At the HISS level, Hf6SnBi2 (P-62m) (-3% axial strain in the [0001] direction) shows a calculated band gap of 0.00 eV.
According to MS2, Mg4PdPt2 (R-3m) has a calculated band gap of 0.00 eV.
At the B3PW91 level, 6H-silicon carbide (strained +2.25% in shear between [1-100] and [11-20]) shows a calculated band gap of 3.21 eV. As measured, unstrained SiC (6H, P63mc) has a band gap of 3.0 eV (300 K).
According to BEEF-vdW, molybdenum diphosphide (Cmc21) (P = 6 GPa) has a calculated band gap of 0.00 eV. Measurements on MoP2 (orthorhombic Cmc21) at ambient pressure find a band gap of 0 eV (metallic, no gap).
At the LDA level, LaPd2 (Fd-3m) (in the unit cell of YbPd2) shows a calculated band gap of 0.00 eV.
At the PBEsol level, ScNbMnFe (P-43m) shows a calculated band gap of 0.00 eV.
At the HSE06 level, CrSn2 (P6222) (biaxially strained by +1.5% in the (0001) plane, cell otherwise fixed) shows a calculated band gap of 0.00 eV.
According to HSE12s, Cu4SiGeTe6 (Cm) (-2.4% isotropic strain within the (100) plane) has a calculated band gap of 0.00 eV.
According to vdW-DF2, GaBN2 (P-4m2) (+1% axial strain in the [110] direction) has a calculated band gap of 3.56 eV.
At the HSE06 level, CdZn2SeTe2 (P3m1) shows a calculated band gap of 1.03 eV.
According to PBEsol, MnFe6Co (Pmm2) has a calculated band gap of 0.00 eV.
According to r2SCAN, Mg2PbHg4Se7 (R3m) has a calculated band gap of 0.21 eV.
At the HSE06 level, AgAlO2 (P63/mmc) shows a calculated band gap of 2.92 eV. In the lab, AgAlO2 (Pna21) shows a band gap of 2.83 eV.
According to HSE06+D3(BJ), 1T-titanium ditelluride (P-3m1) (-0.5% axial strain in the [11-20] direction) has a calculated band gap of 0.00 eV. Measurements on unstrained TiTe2 (P-3m1) find a band gap of 0 eV (metallic, no gap).
According to PBEsol+SOC, Mn2FeNi9 (P-3m1) has a calculated band gap of 0.00 eV.
According to LDA, MgZn4STe4 (I-4m2) (ε = +4.5% along [110], all other strain components zero) has a calculated band gap of 1.02 eV.
According to HSE06+D3(BJ), In2S2Te (R3m) (-2.25% uniaxial strain along [0001], other dimensions held) has a calculated band gap of 0.00 eV.
According to HSE06, MgHg2Cd2Te5 (R3m) (in the unit cell of MgHg2Zn2Te5) has a calculated band gap of 1.11 eV.
At the LDA level, Ba4Mg3Zn (P4/mmm) (biaxially strained by +2.4% in the (001) plane, cell otherwise fixed) shows a calculated band gap of 0.00 eV.
At the GW (G₀W₀@HSE06) level, NaLiZnS2 (P3m1) shows a calculated band gap of 4.00 eV. In the lab, NaLiZnS2 (alloy, P-3m1) shows a band gap of 3.41 eV (UV-Vis transmission).
According to LDA, IrGa2Al6 (P-62m) has a calculated band gap of 0.00 eV.
At the HSE06 level, Pb3SnMgTe5 (R3m) (-1% axial strain in the [11-20] direction) shows a calculated band gap of 0.80 eV.
According to HSE06, Co6NiTi2Si2 (P3m1) has a calculated band gap of 0.00 eV.
At the PBEsol level, WMoO5 (Amm2) (P = 2 GPa) shows a calculated band gap of 0.00 eV.